First-principles data

crystal, symmetry, method, result, lab value
monoclinic In2GaScN4, Pm, rSCAN, conduction-band effective mass 0.19 mₑ, -
hexagonal ZnTe (zinc telluride), P6422, LDA, average volume per atom 25 Å3/atom, ZnTe (F-43m): volume = 28.08 Å³/atom (diffraction)